With DFT-PBEsol, we obtain for Mg<sub>4</sub>CGe (P4/mmm) (remark: doubtful: the cell is unstable against strain in DFT) an elastic constant C<sub>11</sub> of 127.5 GPa, an elastic constant C<sub>12</sub> of 45.86 GPa, an elastic constant C<sub>13</sub> of 23.69 GPa, an elastic constant C<sub>33</sub> of 168.3 GPa and an elastic constant C<sub>44</sub> of -5.09 GPa. Calculations on Te (C2/m) (at 1 gigapascals) with rev-vdW-DF2 (remark: doubtful: it relaxed to a cell whose proportions differ from the given one's by over 8%) yield an atomic volume of 32.8 Å³/atom. When Te (P3121) at ambient pressure is measured, the volume is 33.99 Å³/atom (diffraction). Calculations on ordered CdSe<sub>0.5</sub>Te<sub>0.5</sub> (P-4m2) with PBE+D4 yield a calculated smallest valence-to-conduction band gap at the same k-point of 0.489 eV. Calculations on Sr<sub>2</sub>CuCl<sub>4</sub>I<sub>2</sub> (I4/mmm) (at 4.5 gigapascals) with DFT-r2SCAN (remark: doubtful) yield a cell length a of 7.122 Å, a c of 9.998 Å, a density of 4.155 g/cm3, a distance from chlorine to the closest atom in its first coordination shell of 2.188 Å, a distance from chlorine to the furthest atom in its first coordination sphere of 2.188 Å and a ΔV/V<sub>0</sub> of -14.87 %. Calculations on Mg3Cd (Pm-3m) (+1.6% uniaxial strain along [001]) with PBEsol+SOC yield an average DOS within approximately ±0.2 eV of the Fermi level of 0.415 states/eV per atom and an avg. Fermi velocity v<sub>F</sub> of 10.28 10⁵ m/s. Calculations on strontium hafnium lead oxide (Sr<sub>2</sub>HfPbO<sub>6</sub>) (Fm-3m) with DFT-r2SCAN yield a ΔH<sub>f</sub> of -2.72 eV/atom. Calculations on rock-salt HfN (Fm-3m) (+1.5% biaxial strain in the (001) plane, other dimensions held) with WC yield an average DOS within approximately ±0.2 eV of the Fermi level of 0.303 states/eV per atom and an avg. Fermi velocity v<sub>F</sub> of 10.85 10⁵ m/s. With PET-OMAD-S (machine-learned potential), we obtain for Sr<sub>6</sub>N<sub>2</sub>BiAs (Fm-3m) an isotropic aggregate V<sub>P</sub> of 4.344 km/s, a transverse sound velocity v<sub>t</sub> of the polycrystalline aggregate of 2.856 km/s and a θ<sub>D</sub> from the mean sound velocity of 311.8 K.